vdW-DF2 gives HgIn2Te4 (I-42m) an effective isotropic shear modulus μ of 10.4 GPa, an aggregate Young's modulus of 26.8 GPa, an aggregate Poisson's ratio of 0.291, an elastic stiffness constant C11 of 30.8 GPa, an elastic stiffness constant C12 of 20.4 GPa and an elastic stiffness constant C13 of 15.6 GPa. In experiments on HgIn2Te4 (I-42m), the C11 is 43.1 GPa (defect stannite, single crystal, 77 K or room temperature, ultrasonic pulse superposition), the C12 is 25.4 GPa (defect stannite, single crystal, 77 K or room temperature, ultrasonic pulse superposition) and the C13 is 21.8 GPa (defect stannite, single crystal, 77 K or room temperature, ultrasonic pulse superposition). SCAN gives MoF5 (C2/m) a total magnetic moment per atom of 0.0 μ_B/atom. PBE0 gives HoRh (Pm3̄m, no. 221) a volume per atom of 19 A^3/atom. In the lab, HoRh (Pm-3m) shows a volume of 19.26 Å³/atom (diffraction). rVV10 predicts that beta-LiGaO₂ has a formation enthalpy of -2.2 eV per atom. HISS predicts that normal spinel MgAl₂O₄ (using the r²SCAN-relaxed structure) has a calculated band-gap energy of 8.4 eV. HSE06 with spin-orbit coupling predicts that rutile SnO₂ (P4₂/mnm, no. 136) (using the r²SCAN-relaxed structure) has a calculated band-gap energy of 2.9 eV. In the lab, SnO2 (P42/mnm) shows a band gap of 3.5 eV (rutile). SCAN predicts that pyrite-type MnTe2 (Pa-3) has an a-axis lattice constant of 6.883 Å. As measured, MnTe2 (Pa-3) has a = 6.953 Å (C2). r2SCAN gives rock-salt BaO (Fm3̄m, no. 225) an a-axis lattice constant of 5.545 Å. Experimentally, BaO (Fm-3m) has a = 5.523 Å (face-centred cubic). revPBE gives BaMn₂P₂ (I4/mmm, no. 139) a longitudinal acoustic velocity (v_L) of 4.43 km/s, a v_T of 2.67 km/s and a Θ_D of 318 K. Experimentally, BaMn2P2 (I4/mmm) has a Debye temperature of 348 K (ThCr2Si2-type tetragonal, single crystal, calorimetric, low-temperature heat capacity). r2SCAN+U predicts that Ba2NiWO6 (Fm-3m) has an a-axis lattice constant of 8.087 Å. Experiment gives it a = 8.066 Å (diffraction). vdW-DF2 predicts that thenardite-type Cd₂SiO₄ has an effective isotropic shear modulus μ of 37.7 GPa, an aggregate Young's modulus of 101 GPa, an aggregate Poisson's ratio of 0.338, an elastic stiffness constant C11 of 157 GPa, an elastic stiffness constant C12 of 54.6 GPa and an elastic stiffness constant C13 of 112 GPa. r2SCAN+rVV10 predicts that GdSi (Pnma, no. 62) (remark: in its own antiferromagnetic order) has a total magnetic moment per atom of 0.0 μ_B/atom. In the lab, GdSi (Pnma) shows a saturation moment per atom of 3.65 μB (single crystal, in a saturating field, 4.2 K, pulsed-field magnetization up to 40 T). revPBE+D3 predicts that rock-salt LiBr (Fm3̄m, no. 225) has a highest zone-center phonon frequency with LO-TO splitting of 357 cm^-1 and an ω_LO(q → 0) of 357 cm^-1. Experimentally, it has a zone-centre LO phonon of 325 cm⁻¹ (NaCl type, infrared reflectivity oscillator fit). r2SCAN gives EuRu₄Sb₁₂ (Im3̄, no. 204) a volume per atom of 24 A^3/atom. PBE predicts that MoBr₃ (Pmmn, no. 59) has a volume per atom of 37 A^3/atom. When it is measured, the volume is 28.53 Å³/atom (diffraction). r2SCAN+D4 predicts that Sr3Cr2O8 (R-3m) has a total magnetic moment per atom of 0.2 μ_B/atom. When Sr3Cr2O8 (monoclinic, orbitally ordered, C2/c) is measured, the saturation moment per atom is 0.1515 μB (single crystal, in a saturating field, 1.5 K, pulsed high-field magnetisation). HSE06, corrected for spin-orbit coupling gives wolframite-type MgWO₄ a formation enthalpy of -2.4 eV per atom. Experiment gives it a formation enthalpy of -345.2 kcal/mol (298 K). revPBE gives perovskite SmCrO₃ a formation enthalpy of -2.6 eV per atom. B3LYP predicts that rock-salt CrN (Fm3̄m, no. 225) has an effective isotropic shear modulus μ of 195 GPa, an aggregate Young's modulus of 467 GPa, an aggregate Poisson's ratio of 0.197, an elastic stiffness constant C11 of 568 GPa, an elastic stiffness constant C12 of 101 GPa and an elastic stiffness constant C13 of 101 GPa. As measured, it has a Young's modulus of 400 GPa (B1-NaCl). As measured, CrN (Fm-3m) has a Poisson's ratio of 0.22 (film) and a C11 of 540 GPa (film, X-ray diffraction strain analysis of a polycrystalline coating). rVV10 predicts that chalcopyrite CdGeAs₂ (I4̄2d, no. 122) has a longitudinal acoustic velocity (v_L) of 4.03 km/s, a v_T of 2.18 km/s and a Θ_D of 240 K. Measurements on CdGeAs2 (I-42d) find a longitudinal speed of sound of 3.78 km/s and a Debye temperature of 241 K (calorimetric, specific heat). PBE+U gives BaNiF₄ (Cmc2₁, no. 36) an optical dielectric constant of 2.50. r2SCAN0 gives ZnO (remark: the highest polar mode's) a Γ-point TO mode frequency of 418 cm^-1. In experiments on ZnO (P63mc), the zone-centre TO phonon is 410 cm⁻¹ (wurtzite, E1, bulk, Raman). r2SCAN gives 1T-ZrSe₂ (P3̄m1, no. 164) an a-axis lattice constant of 3.809 Å and a c-axis length of 6.418 Å. In experiments on it, a = 3.79, c = 6.18 Å (CdI2 type). r2SCAN+D3 gives rock-salt LaS (remark: the same as without the splitting, since it is a metal in r²SCAN+D3) a highest zone-center phonon frequency with LO-TO splitting of 265 cm^-1. BEEF-vdW gives AlBr₃ (P2₁/c, no. 14) a volume per atom of 38 A^3/atom. Experimentally, it has a volume of 34.16 Å³/atom (293 K, diffraction). r2SCAN+rVV10 predicts that wolframite-type MnMoO₄ has a spin moment of manganese of 3.92 μ_B. SCAN predicts that Si has an effective isotropic shear modulus μ of 70.7 GPa, an aggregate Young's modulus of 172 GPa, an aggregate Poisson's ratio of 0.214, an elastic stiffness constant C11 of 172 GPa, an elastic stiffness constant C12 of 64.0 GPa and an elastic stiffness constant C13 of 64.0 GPa. As measured, it has a shear modulus of 66.7 GPa (298 K, Voigt-Reuss-Hill average), a Young's modulus of 160 GPa (300 K, nominal value), a Poisson's ratio of 0.28 (298 K), a C11 of 165.7 GPa (cubic, single crystal), a C12 of 63.93 GPa (diamond, 298 K, p-type, 410 ohm cm, ultrasound) and a C13 of 67.4 GPa (single crystal, sample axes, axes 1 and 2 not cube axes, laser ultrasonics group velocity). PBEsol, harmonic, on the crystal relaxed again in that predicts that cubic Fe₃O₄ (remark: without LO-TO splitting) has a highest Γ-point phonon frequency of 625 cm^-1. Experiment gives Fe3O4 (Fd-3m) a highest zone-centre phonon of 664.9 cm⁻¹ (magnetite, A1g Raman mode, Lorentzian fit, Raman spectroscopy). PET-OMATPES (a learned potential that was trained on r2SCAN), at its own relaxed structure and not DFT's gives Co2FeSi (Fm-3m) a formation enthalpy of -0.4 eV per atom. As measured, Co2FeSi (Fm-3m) has a formation enthalpy of -154 kJ/mol (powder, 298 K, high-temperature direct synthesis calorimetry). optB88-vdW predicts that Cs₂CdGe₃Se₈ (P2₁2₁2₁, no. 19) has an a-axis lattice constant of 7.757 Å, a b lattice parameter of 12.576 Å and a c-axis length of 18.067 Å. Measurements on Cs2CdGe3Se8 (P212121) find a = 7.705, b = 12.682, c = 17.821 Å (293 K, diffraction, on the paper's own axes). G0W0@r2SCAN, plus r2SCAN's shift by spin-orbit coupling predicts that Li₄GeS₄ (Pnma, no. 62) (using the r²SCAN-relaxed structure) has a calculated minimum direct energy gap of 4.62 eV. In experiments on it, the band gap is 4.13 eV (orthorhombic). TASK predicts that skutterudite CoAs₃ (using the r²SCAN-relaxed structure) has a calculated minimum direct energy gap of 0.23 eV. When it is measured, the band gap is 0.18 eV (polycrystal, approximate, thermal activation, hot-pressed, Hall coefficient vs temperature).